Calculated properties

Task: estimate the GGA-PBEsol result for In4Bi3Sb in I4mm.
Answer: average volume per atom 29 Å^3/atom

Q: What does GGA-PBEsol give for As2GeHf6 in P3?
A: The average volume per atom is 19 Å^3/atom.

Q: What does PET-OMat-S (machine-learned potential) give for CoGe2 in P42/mnm (+3% biaxial strain in the (001) plane)?
A: The average volume per atom is 18 Å^3/atom.

Task: estimate the CHGNet 0.3.0 (machine-learned potential) result for SnGe4Te5 in Cm (-1% uniaxial strain along [100]) (remark: doubtful).
Answer: average volume per atom 28 Å^3/atom

Q: What does revTPSS give for SrCa2CuSi2O8 in P-3m1?
A: The average volume per atom is 12 Å^3/atom.

Task: estimate the PET-MAD-S 1.6+D3(BJ) (machine-learned potential) result for Cd2Cu4Ge2SSeTe6 in Cm (-1.5% biaxial strain in the (001) plane).
Answer: average volume per atom 26 Å^3/atom

Task: estimate the GGA-PBEsol result for BGa3N8Sb4 in P3m1.
Answer: average volume per atom 14 Å^3/atom

Q: What does BEEF-vdW give for HfPd2Cu in Pmmn?
A: The average volume per atom is 16 Å^3/atom.

Task: estimate the PET-OMat-S (machine-learned potential) result for Mo3Ta4 in I4/mmm.
Answer: average volume per atom 17 Å^3/atom

Q: What does r²SCAN give for CrTiV in Imma?
A: The average volume per atom is 14 Å^3/atom.

Q: What does PET-OMat-S (machine-learned potential) give for C8HfMo2TaZr4 in C2/m?
A: The average volume per atom is 12 Å^3/atom.

Q: What does GGA-PBEsol give for AlFe4Si3 in P4/mmm (-0.8% biaxial strain in the (100) plane)?
A: The average volume per atom is 10 Å^3/atom.

Task: estimate the MACE-MPA-0 (machine-learned potential) result for Mn2Pd5Cu in I4/mmm.
Answer: average volume per atom 15 Å^3/atom

Task: estimate the HSE result for AlIr7 in I4/mmm.
Answer: average volume per atom 14 Å^3/atom

Task: estimate the r²SCAN+D3(BJ) result for TiSe2 in P63/mmc.
Answer: average volume per atom 22 Å^3/atom
In experiments on TiSe2 (P-3m1), the volume is 21.80 Å³/atom (diffraction).

Q: What does LDA give for IrNi5 in P-62m (-1.5% biaxial strain in the (0001) plane)?
A: The average volume per atom is 11 Å^3/atom.

Q: What does vdW-DF2 give for CHN5O3 in Cc?
A: The average volume per atom is 11 Å^3/atom.
In the lab, it shows a volume of 11.22 Å³/atom (173 K, diffraction).

Task: estimate the r²SCAN result for Al2GaP3 in Cc (+2% uniaxial strain along [100]).
Answer: average volume per atom 21 Å^3/atom

Task: estimate the r²SCAN+rVV10 result for C16H12N2O8PtS4 in P-1 (at 4 GPa).
Answer: average volume per atom 10 Å^3/atom
In the lab, C16H12N2O8PtS4 (P-1) at ambient pressure shows a volume of 11.49 Å³/atom (173 K, diffraction).

Q: What does r²SCAN+rVV10 give for Se2Sn in R-3m?
A: The average volume per atom is 26 Å^3/atom.
Experimentally, Se2Sn (P-3m1) has a volume of 25.73 Å³/atom (diffraction).

Q: What does HSE03 give for Al2CoGa in Cmcm?
A: The average volume per atom is 14 Å^3/atom.

Task: estimate the GGA-PBEsol result for Co4NiRh3 in Pmm2.
Answer: average volume per atom 12 Å^3/atom

Q: What does HSE give for MgAl2Se4 in I-42m?
A: The average volume per atom is 25 Å^3/atom.

Q: What does GGA-PBEsol give for La2YIn3Te6 in C2/m?
A: The average volume per atom is 34 Å^3/atom.